NbFePd4 [#65] by r2SCAN meta-GGA => calculated band gap 0.00 eV
ordered Al0.25Ga0.75P [#156] by DD-RSH-CAM => calculated band gap 2.21 eV
PtO2 [Pa-3], -1.2% biaxial strain in the (111) plane by mBEEF => calculated band gap 0.00 eV [experimental value: PtO2 (P-3m1): band gap = 1.3 eV (film, optical)]
Ba3ZnSe4 [#167], under uniaxial strain of -0.8% in the [0001] direction by GW (G0W0 from HSE06) => calculated band gap 3.10 eV
Bi2Ga2Te3S3 [#6], lattice fixed to that of Bi2In2Te3S3 by rVV10 => calculated band gap 0.00 eV
Cs2MgIBr3 [#71], at p = 1.5 GPa by SCAN0 => calculated band gap 5.55 eV
Y3As4 [I-43d] by HSEsol => calculated band gap 0.00 eV
CsScS2 [#194], at p = 0.5 GPa by HSE06 hybrid DFT => calculated band gap 2.67 eV
B4N2PAs [Cm], on the lattice of B4N2PSb by DFT (PBEsol) => calculated band gap 0.00 eV
Ba3LiMg4 [#123] by DFT (PBEsol) => calculated band gap 0.00 eV
ordered Hf0.2Zr0.8N [#139], +2.4% (001) biaxial strain, out-of-plane dimension fixed by AM05 => calculated band gap 0.00 eV
BeCd5S2Te4 [P3m1] by HSE06 hybrid DFT => calculated band gap 1.07 eV